PET-MAD-S 1.6 (machine-learned potential) gives Pd2Si (Pnnm, #58) (at p = 5 GPa) an atomic volume of 14.3 Å³/atom. As measured, Pd2Si (P-62m) at ambient pressure has a volume of 13.94 Å³/atom (diffraction).
HSE06@PBE gives Ga5AlAs6 (Cm, #8) (ε_biax = +1.5% in the (001) plane, all other strains zero) (remark: doubtful: a single step from semilocal orbitals may not be sound here) a theoretical minimum direct energy gap of 0.702 eV.
DFT-PBEsol predicts that monoclinic HfO2 (P21/c, #14) has a ΔHf of -3.69 eV/atom. In the lab, it shows a formation enthalpy of -1144.7 kJ/mol, or -3.9547 eV/atom (monoclinic, 298 K).
DFT-PBE predicts that HfTi2O6 (P-3m1) has a theoretical band-gap energy of 1.53 eV.
DFT-PBEsol gives Si3GeO8 (R-3, #148) (-1.5% isotropic strain within the (0001) plane) an atomic volume of 7.5 Å³/atom.
DFT-PBEsol predicts that GaAl2PAs2 (P3m1, #156) (at p = 0.5 GPa) has a dilatation ΔV/V of -0.641 %.
DFT (LDA) predicts that MoReP2Cl2 (Cm, #8) (ε_biax = -4.5% in the (100) plane, all other strains zero) has a density of states within about 0.2 eV of the Fermi energy of 0.457 states/eV per atom.
DFT-PBEsol gives Ag3Cu2PdSn2 (R3m) a density of states within about 0.2 eV of the Fermi energy of 0.294 states/eV per atom.